Calculated properties

crystal  space group  theory  result  measured
KAgIrF₆  P312, No. 149  r2SCAN  electron effective mass m* 9.30 m_e  -
Rh₃B  Cmcm, No. 63  r2SCAN  σ_abs/V for a small spherical nanoparticle in water at λ = 400–700 nm 13 μm²/μm³; σ_abs/V for a small spherical nanoparticle in water at λ = 700–1350 nm 3.1 μm²/μm³  -
TiV₂W₂  P2₁/m, No. 11  r2SCAN  d ln M/d ln V 10.7; bulk modulus 192 GPa  -
Sr₆Au₃Zn  P2₁/m, No. 11  r2SCAN  Bader partial charge averaged over Sr sites 1.18 e; Bader partial charge averaged over Au sites -1.88 e; Bader partial charge averaged over Zn sites -1.45 e  -
CsKSiOS₂  P1̄, No. 2  r2SCAN+rVV10  formation energy -1.80 eV/atom  -
Hf₄Zr₅  I4/mmm, No. 139  r2SCAN  N_5d(EF) of Hf in states/(eV·Hf atom) 1.08; N_4d(EF) of Zr in states/(eV·Zr atom) 1.21  -
TlCd(NO₂)₃  R3, No. 146  r2SCAN  me* (∥ ab) 3.1 m_e; electron effective mass me* along the c direction 4.0 m_e  -
CsInPu₂Cl₈  P2/m, No. 10  r2SCAN+rVV10 shifted to the HSE06 gap  direct optical absorption onset E_onset at 1 μm⁻¹ 3.89 eV; calculated onset–gap separation (E_onset − E_gap) 0.47 eV; direct optical absorption onset E_onset at 10 μm⁻¹ 4.97 eV; α_direct at λ = 589 nm 0.00 per μm; theoretical maximum power conversion efficiency of a 0.5 μm thick solar cell from direct absorption 0.2 %  -
C₁₃H₁₅N₅O₂S  P1̄, No. 2  HSE06  calculated minimum direct band gap 3.88 eV; calculated SOC-corrected band gap 3.88 eV  -
Zr₈Co₂RhCu  C222, No. 21  r2SCAN  net magnetization 0.00 μ_B/atom  -
Sc₂(SeO₃)₃·3H₂O  R3c, No. 161  r2SCAN  mean atomic volume 12.2 Å^3/atom  volume 12.14 Å³/atom (diffraction)
LiCa₂CoN₂  P4₂/mnm, No. 136  r2SCAN  density-of-states mass of conduction electrons 4.6 m_e; Nc at room temperature 2.5e+20 per cm³; energy of the next same-spin conduction band above the lowest conduction band 0.00 eV; separation between the spin-up and spin-down conduction band minima 0.12 eV; effective hole mass 6.3 m_e; hole DOS mass mdh 6.8 m_e  -
Ra₂VF₆  P2₁/c, No. 14  r2SCAN+U  Curie–Weiss θ -0.67 K  -
Sc3GeTe2  C2/c  r2SCAN  mean atoms-in-molecules (AIM) basin volume for Sc 12.2 Å^3; mean atoms-in-molecules (AIM) basin volume for Ge 33.2 Å^3; mean atoms-in-molecules (AIM) basin volume for Te 37.2 Å^3  -
Pt₂ZnGa₃  Pmc2₁, No. 26  r2SCAN  interband ε2 at 0.5 eV 37; interband ε2 at 0.75 eV 29; interband ε2 at 1 eV 33; interband ε2 at 1.25 eV 23; interband ε2 at 1.5 eV 22; interband ε2 at 2 eV 20  -
YbCuBi  P6₃/mmc, No. 194  HSE06  calculated bandgap 0.00 eV  -